Simulation summary

1. Y2SiCrO8 in I-4, lattice parameters set to Y2SiMoO8 values: DFT-r2SCAN conduction-band effective mass 3.22 m_0
2. CdI2-type silicon disulfide in P$\bar{3}$m1: B1WC optical absorption threshold at 10 per micron 4.593 eV, reflectance at 589 nm 20.87 %, RI at 589 nm 2.682, k at 589 nm 0.000, RI at 193 nm 3.484, k at 193 nm 1.409
3. tetragonal TaIr$_{3}$Al$_{2}$ in P4/mmm, pressure: 5 GPa: mBEEF volume per atom 14 Å³/atom
4. tetragonal Au$_{5}$SnSb in P4/mmm: SevenNet-0 (machine-learned potential) C44 1.75 GPa, ν$_{VRH}$ 0.474, longitudinal wave velocity of the polycrystalline aggregate 2.608 km/s, polycrystalline shear wave velocity 0.577 km/s, Debye temperature from elastic wave velocities 70.65 K
5. L10 VIr in P4/mmm: DFT-r2SCAN volume per atom 14 Å³/atom; vs lab value: volume = 13.79 Å³/atom (diffraction)
6. tetragonal Sc$_{4}$CoAg$_{3}$ in P4/mmm, under uniaxial strain of +3.6% in the [001] direction, other dimensions fixed: PBEsol+DMFT theoretical E$_{gap}$ 0.0 eV
7. tetragonal Nb$_{4}$VRh$_{5}$ in P4/mmm, +1.5% (001) biaxial strain: DFT (LDA) electronic DOS in a window of about ±0.2 eV centered on the Fermi energy 0.943 states/eV per atom
8. Co3Pd2Ge3 in P3m1: MACE-MPA-0 (machine-learned potential) volume per atom 14 Å³/atom
9. orthorhombic GeSiCSn in I2$_{1}$2$_{1}$2$_{1}$: WC theoretical direct band gap 0.757 eV
10. Pd4PtSe in C2/m: vdW-DF-cx electronic DOS in a window of about ±0.2 eV centered on the Fermi energy 0.770 states/eV per atom
11. spinel cadmium gallate in Fd$\bar{3}$m, pressure: 4 GPa: DFT-PBEsol directional harmonic mean hole mass ⟨1/m$_{h}$*⟩⁻¹ 1.454 m_0, Voigt–Reuss–Hill shear modulus 54.96 GPa, Hill-averaged Young's modulus 150.4 GPa, C11 228.9 GPa, C12 170.8 GPa
12. orthorhombic germanium diselenide in Pbcn: DFT (LDA) electronic DOS in a window of about ±0.4 eV centered on the Fermi energy 0.170 states/eV per atom
13. orthorhombic FePtO$_{4}$ in Imm2: DFT-r2SCAN E$_{form}$ -1.0 eV per atom
14. hexagonal Ni$_{5}$Cu in P$\bar{6}$m2, -1.5% (0001) biaxial strain: DFT (LDA) energy difference ΔE with respect to the unstrained lattice 6.517 meV atom⁻¹, average in-plane stress (tensile positive) -7.740 GPa
15. ScNi2Ga7 in I4/mmm: DFT-r2SCAN volume per atom 16 Å³/atom
16. trigonal Ca$_{6}$SbP$_{5}$ in P31m: DFT-PBEsol (remark: doubtful: the gap is so narrow that the bands may be crossed or inverted) theoretical direct band gap 0.953 eV
17. cubic krypton in Fm$\bar{3}$m, pressure: 6 GPa: rVV10 optical absorption threshold at 10 per micron 8.193 eV, reflectance at 589 nm 6.971 %, RI at 589 nm 1.718, k at 589 nm 0.000, RI at 193 nm 1.937, k at 193 nm 0.000; vs lab value: Kr (solid, Fm-3m) at ambient pressure: refractive index = 1.367 (at 589 nm, 67 K)
18. Ni7Cu2 in P-31m, at 12 GPa: MEAM (force field) volume per atom 10 Å³/atom
19. CsRbK2Ca4Bi4 in I4mm: DFT-PBEsol volume per atom 41 Å³/atom
20. tetragonal CaYPd$_{4}$Si$_{2}$P$_{2}$ in P4mm, under uniaxial strain of +3% in the [110] direction, other dimensions fixed: SG4 electronic DOS in a window of about ±0.2 eV centered on the Fermi energy 0.422 states/eV per atom, energy difference ΔE with respect to the unstrained lattice 7.515 meV atom⁻¹, applied uniaxial stress (σ > 0 for tension) 4.809 GPa
21. AgHgSI in Pmma: DFT (LDA) theoretical direct band gap 1.116 eV
22. cubic FeZn$_{6}$ in Fm$\bar{3}$m: DFT-r2SCAN magnetization M 0.2 μB per atom
23. rhombohedral Ag$_{3}$CuBr$_{8}$ in R$\bar{3}$m, pressure: 2 GPa: PBEsol+DMFT highest long-lived on-site d-electron moment in the paramagnetic (PM) phase 0.004 μ_B, max. instantaneous d moment 0.219 μ_B, effective mass enhancement 1.000
24. tetragonal CrHfF$_{6}$ in I4/mmm: DFT-PBEsol magnetization M 0.5 μB per atom